Calculated properties

With LDA (VWN), we obtain for BaPdCdCu [F$\bar{4}$3m] a computed E$_{g}$ of 0.00 eV.
With GFN1-xTB (tight binding), we obtain for ordered Si$_{0.5}$Ge$_{0.4}$Sn$_{0.1}$ [R3m] an atomic volume of 23.7 Å3/atom.
Calculations on Ta$_{5}$Nb [Pmmm] with LDA yield an atomic volume of 17.6 Å3/atom.
Calculations on ordered W$_{0.5}$Mo$_{0.5}$Ru$_{3}$ [P$\bar{6}$m2] with PBE yield an elastic tensor component C$_{33}$ of 585.7 GPa and an elastic tensor component C$_{44}$ of 169.6 GPa.
Calculations on Au (gold) with revTPSS yield a D(E) averaged from about 0.2 eV below to about 0.2 eV above E$_{F}$ of 0.279 states/eV per atom and a mean Fermi velocity ⟨v$_{F}$⟩ of 13.57 10⁵ m/s.
Calculations on ordered Ge$_{0.9}$Si$_{0.1}$ [R3m] with PBE yield a B$_{0}$ of 60 GPa.
Calculations on ordered RbCl$_{0.8}$I$_{0.2}$ [P4/mmm] with PBE yield a modulus of rigidity (Hill average) of 4.85 GPa, a VRH Young's modulus of 12.64 GPa, an elastic tensor component C$_{11}$ of 17.91 GPa, an elastic tensor component C$_{12}$ of 8.21 GPa and an elastic tensor component C$_{13}$ of 3.64 GPa.
With LDA, we obtain for PdNiSi$_{2}$ [P2$_{1}$] an atomic volume of 12.4 Å3/atom.
Calculations on YSc$_{2}$InN$_{4}$ [R3m] ((0001) in-plane biaxial strain of -3.6%) with PBEsol yield a (0001) out-of-plane strain of 1.971 %.
With HSE06@PBE, we obtain for ordered W$_{0.75}$Mo$_{0.25}$Se$_{2}$ [P$\bar{6}$m2] a computed minimum direct band gap of 1.934 eV.
Calculations on ZrTi$_{2}$N$_{3}$ [P$\bar{3}$m1] (external pressure of 2.5 GPa) with PBEsol yield an atomic volume of 10.0 Å3/atom.
Calculations on Sr2ZrIrO6 [P4/mmm] with PBE yield a computed E$_{g}$ of 0.00 eV.
With r2SCAN, we obtain for Sr3Hf2TaO9 [P4/mmm] an atomic volume of 13.6 Å3/atom.
Calculations on In$_{4}$Te$_{5}$O [Cm] with PBEsol yield a modulus of rigidity (Hill average) of 10.55 GPa, a VRH Young's modulus of 26.71 GPa, a Poisson's ratio from the Hill-averaged bulk and shear moduli of 0.266, a longitudinal wave velocity of the polycrystalline aggregate of 2.460 km s⁻¹ and a speed of sound (shear waves, polycrystal) of 1.388 km s⁻¹.
With PBE, we obtain for Sc2InN3 [Immm] (-1% uniaxial strain along [010]) (remark: doubtful) a hole effective mass (harmonic mean over directions) of 0.487 mₑ.
Calculations on a sheet of MoReS4 with r2SCAN yield a WF of 4.63 eV.
Calculations on pyrite-type PtSb2 [Pa-3] with PET-MAD-S 1.6 (machine-learned potential) yield an atomic volume of 23.1 Å3/atom. In experiments on PtSb2 (Pa-3), the volume is 22.28 Å³/atom (diffraction).
Calculations on AgAuF$_{4}$ (silver tetrafluoroaurate) [I4/mcm] ((001) in-plane biaxial strain of +2%) with PBE0@PBE yield a computed E$_{g}$ of 3.88 eV.
With PBEsol, we obtain for LiCoOSe [R3m] (external pressure of 1.5 GPa) an electron band mass of 1.86 mₑ.
With PBEsol, we obtain for LiPt$_{3}$ [Pm$\bar{3}$m] an atomic volume of 14.0 Å3/atom.
With Vashishta (force field), we obtain for wurtzite indium phosphide (+2% biaxial strain in (0001), no Poisson relaxation) a lowest optical phonon frequency at Γ (imaginary shown as negative) of 77.48 cm⁻¹.
With SevenNet-l3i5 (machine-learned potential), we obtain for La2TiGaO6 [R-3] an E$_{f}$ of -2.94 eV/atom.
Calculations on CrCo$_{2}$ [I4/mmm] with PET-OMat-S (machine-learned potential) yield a modulus of rigidity (Hill average) of 110.7 GPa, a VRH Young's modulus of 272.5 GPa, a Poisson's ratio from the Hill-averaged bulk and shear moduli of 0.231, a longitudinal wave velocity of the polycrystalline aggregate of 6.007 km s⁻¹, a speed of sound (shear waves, polycrystal) of 3.553 km s⁻¹ and a θ$_{D}$^el of 531.3 K.
With PBEsol, we obtain for Ce$_{2}$MnN$_{2}$Cl$_{2}$ [I4/mmm] (+3% uniaxial deformation along [001]) a lattice parameter a of 3.719 Å, a c of 16.60 Å, a crystallographic density D$_{x}$ of 6.281 g cm⁻³, an average nearest-neighbor distance of 2.369 Å, a min. N–1NN distance of 1.859 Å and a longest N–neighbour distance in the first coordination sphere of 1.859 Å.